Computed values

Task: estimate the GGA-PBEsol result for Al4Sb3As (R-3m) (at 3 GPa).
Answer: electronic density of states near the Fermi level (within about 0.2 eV) 0.395 states/eV per atom

Q: What does SOGGA give for LaNb2Ru3 (P4/mmm)?
A: The electronic density of states near the Fermi level (within about 0.4 eV) is 0.681 states/eV per atom.

Task: estimate the r²SCAN result for Ta3RuVN5 (P3m1).
Answer: formation energy per atom -0.83 eV/atom

Task: estimate the r²SCAN result for VW2CN2 (Amm2) (lattice fixed to that of NbW2CN2).
Answer: ⟨d_NN⟩ 2.195 angstrom and ⟨d_NN⟩ (V site, 6-fold coordination) 2.206 angstrom

Task: estimate the GGA-PBEsol result for Rb2CdCl2Br2 (I4/mmm).
Answer: formation energy per atom -1.60 eV/atom

Task: estimate the SevenNet-l3i5 (machine-learned potential) result for Mg3SOSe (Cc).
Answer: cell volume per atom 19.8 Å^3/atom

Task: estimate the SOGGA result for LiSrBi (P4/nmm).
Answer: cell volume per atom 28.3 Å^3/atom

In experiments on Cu2CdGeS4 (Pmn21), the volume is 19.85 Å³/atom (diffraction).
Task: estimate the rev-vdW-DF2 result for kesterite Cu2CdGeS4 (I-4).
Answer: cell volume per atom 20.5 Å^3/atom

Task: estimate the AM05 result for IrRh3 (Pm-3m).
Answer: formation energy per atom -0.01 eV/atom

Q: What does LDA give for Sc2SSe2 (R-3m)?
A: The elastic constant C13 is 13.60 GPa, the elastic constant C33 is 53.87 GPa, the elastic constant C44 is 12.93 GPa and the ν_H is 0.241.

Q: What does r²SCAN give for In3Ga2P4Sb (Cm) (under +2.25% shear between [100] and [010]) (remark: without LO-TO splitting)?
A: The highest optical phonon frequency at Γ is 356 cm-1.

Q: What does LDA give for Ag2Au (I4/mmm) ((001) biaxial strain, ε = +3%) (remark: doubtful)?
A: The total energy per atom referenced to zero strain is 3.927 meV/atom.

Task: estimate the r2SCAN+SOC result for SrAu2MgSn (I-4m2) (lattice fixed to that of SrAu2ZnSn).
Answer: electronic density of states near the Fermi level (within about 0.2 eV) 0.504 states/eV per atom

Task: estimate the r²SCAN result for Cd3ZnS2Te2 (P3m1) (under 4.5 GPa) (remark: without LO-TO splitting).
Answer: highest optical phonon frequency at Γ 332 cm-1

Task: estimate the r2SCAN+rVV10 result for Rb3NaCuI5 (Imm2).
Answer: harmonic average of the effective mass of holes over crystal directions 1.130 m_0

Task: estimate the BLYP result for Ni6Ga4AlTl (I4/mmm) (remark: doubtful: it includes the strain energy of another functional's geometry).
Answer: formation energy per atom -0.07 eV/atom

Task: estimate the HISS result for TaPt2S3Te3 (Cm).
Answer: electronic density of states near the Fermi level (within about 0.4 eV) 0.335 states/eV per atom

Task: estimate the r²SCAN result for Zr3PdCu2Al3 (P-62m).
Answer: room-temperature resistivity 43.4 μΩ-cm

Q: What does GGA-PBEsol give for RhAl2 (Cmcm)?
A: The cell volume per atom is 13.9 Å^3/atom.

Q: What does r2SCAN+SOC give for Li3CrMo2O6 (C2/m) (remark: not the ground state; doubtful)?
A: The magnetic moment is 0.08 μB per atom.

Q: What does SevenNet-l3i5 (machine-learned potential) give for Ta2NbGe6 (C222)?
A: The Voigt–Reuss–Hill shear modulus is 73.72 GPa, the isotropic Young's modulus in the Voigt–Reuss–Hill (VRH) scheme is 188.9 GPa, the ν_H is 0.281, the longitudinal sound speed in the polycrystalline material is 4.927 km/s, the transverse elastic wave velocity in the polycrystal is 2.718 km/s and the Debye temperature from elastic constants is 354.4 K.

Q: What does r²SCAN give for SrRhO6I (P312)?
A: The cell volume per atom is 14.0 Å^3/atom.

Q: What does GGA-PBEsol give for Ta4Cr (R-3m)?
A: The cell volume per atom is 16.4 Å^3/atom.

Task: estimate the r²SCAN result for Sc5Ru (C2/m).
Answer: ⟨d_NN⟩ (Ru site, 8-fold coordination) 2.758 angstrom

Q: What does PET-OMAD-S (machine-learned potential) give for ordered Al0.5In0.5Se (Cm) (remark: without LO-TO splitting)?
A: The highest optical phonon frequency at Γ is 339 cm-1.

Task: estimate the HSE06 result for Ta3Ir6Cu2Au (Immm).
Answer: calculated bandgap energy 0.00 eV

Task: estimate the GGA-PBEsol result for TiAg (Pmma) (remark: without LO-TO splitting).
Answer: highest optical phonon frequency at Γ 232 cm-1

Q: What does GGA-PBEsol give for KCdP (P4/nmm)?
A: The electron effective mass m* is 0.11 m_0.

Q: What does GFN1-xTB (tight binding) give for RuO2 (P42/mnm) ((001) biaxial strain, ε = -0.75%)?
A: The total energy per atom referenced to zero strain is 0.826 meV/atom and the mean biaxial stress (tension positive) is -2.263 GPa.

Q: What does r²SCAN give for Zn2OS (Cm)?
A: The lowest zone-centre optic mode frequency (negative when imaginary) is 75.71 cm-1.

Q: What does GGA-PBEsol give for Cs3KAu2P2 (Pm) (remark: doubtful)?
A: The low-frequency dielectric constant is 15.3.

Task: estimate the GGA-PBEsol result for AgAlTe2 (I-42d).
Answer: Voigt–Reuss–Hill shear modulus 17.55 GPa, isotropic Young's modulus in the Voigt–Reuss–Hill (VRH) scheme 47.15 GPa, elastic constant C11 66.14 GPa, elastic constant C12 42.26 GPa, elastic constant C13 42.94 GPa and elastic constant C33 62.72 GPa